PBE predicts that MgZn2O3 (I-4m2) ((100)-plane biaxial strain: -0.5%) has an E_strained − E_unstrained of 0.401 meV per atom and a half-trace of the in-plane stress tensor (compression negative) of -1.060 GPa.
PBE predicts that Ba2Nb2O7 (Cmc21) (remark: doubtful: it includes the strain energy of another functional's geometry) has a formation energy per atom of -2.90 eV per atom.
LDA gives CdHg4Se5 (Imm2) a formation energy per atom of -0.28 eV per atom.
PBEsol gives Hg2MgSTe2 (Imm2) (remark: without LO-TO splitting) a highest phonon wavenumber at q = 0 (without LO–TO splitting) of 323 cm^-1.
r2SCAN gives SrNbPS6 (P312) (cell parameters taken from SrNbSbS6) (remark: doubtful) a D(E) averaged from about 0.2 eV below to about 0.2 eV above E_F of 0.123 states/eV per atom.
r2SCAN gives Ba2ZrTiO6 (P4mm) an atomic volume of 13.9 A^3/atom.
r²SCAN+rVV10 gives Be (P63/mmc) (at 4 GPa) a ρλ along the c-axis of 25.14 10⁻¹⁶ Ω m².
LDA predicts that Fe6AuSn4 (R-3m) has a D(E) averaged from about 0.4 eV below to about 0.4 eV above E_F of 0.780 states/eV per atom, a spin polarization ratio near the Fermi energy of -34.35 % and a largest atomic spin magnetic moment of 2.045 μ_B.
LDA predicts that PdNi2Si3 (P4mm) has a formation energy per atom of -0.53 eV per atom.
PBE gives monoclinic ZrMo2O8 (C2/c) ((010)-plane biaxial strain: -3%) (remark: doubtful) an E_strained − E_unstrained of 11.38 meV per atom.
PBEsol predicts that MgGeAs2 (I-42d) has an elastic Debye temperature θ_D of 279.9 K.
HSE06 predicts that B3PSb2 (P3m1) has a calculated minimum direct energy gap of 1.707 eV.
PET-MAD-S 1.6 (machine-learned potential) gives B1 LiCl ((001)-plane biaxial strain: +2%) (remark: without LO-TO splitting) a highest phonon wavenumber at q = 0 (without LO–TO splitting) of 228 cm^-1. Experimentally, LiCl (Fm-3m) has a highest zone-centre phonon of 201 cm⁻¹ (film, far-infrared transmission).
PBE gives NbMo2 (I4/mmm) a minimum optical phonon frequency ω_min at the Γ point (imaginary modes negative) of 188.6 cm^-1.
PET-OMat-S (machine-learned potential) gives Ge3Si3N8 (C2) an atomic volume of 10.7 A^3/atom.
PBE+U gives Mn2Os2O9 (Fdd2) a largest atomic spin magnetic moment of 4.480 μ_B.
AM05 predicts that In3PAsSb (Imm2) (+0.75% biaxial strain in the (100) plane) has an atomic volume of 30.2 A^3/atom.
PBE+D3(BJ) gives GaSe (P63/mmc) (wurtzite starting geometry) a formation energy per atom of -0.30 eV per atom. When GaSe (phase not stated) is measured, the formation enthalpy is -146.4 kJ/mol (298 K).
TPSS predicts that Ag2NiSn (Pmmn) (at 10 GPa) has a D(E) averaged from about 0.2 eV below to about 0.2 eV above E_F of 0.373 states/eV per atom.
LDA gives CrIn2O4 (Fd-3m) (remark: not the ground state; doubtful: it includes the strain energy of another functional's geometry) a formation energy per atom of -1.61 eV per atom.
PBE gives AuIn (Pm-3m) (remark: doubtful: it includes the strain energy of another functional's geometry) a formation energy per atom of -0.09 eV per atom. In the lab, AuIn (phase not stated) shows a formation enthalpy of -10.8 kcal/mol (298.15 K).
HSE06 predicts that a freestanding sheet of In2SeS (biaxial in-plane strain ε = -1.2%) has a calculated minimum direct energy gap of 2.880 eV.
r2SCAN predicts that Mo2VN3 (Cmc21) has an atomic volume of 9.5 A^3/atom.
SevenNet-0 (machine-learned potential) predicts that RuCo2Ni2Si10 (R-3m) has a Voigt–Reuss–Hill shear modulus of 18.20 GPa, a Young's modulus (Voigt–Reuss–Hill average) of 52.71 GPa, a C11 of 187.6 GPa, a C12 of 149.6 GPa, a C13 of 158.8 GPa and a C33 of 217.9 GPa.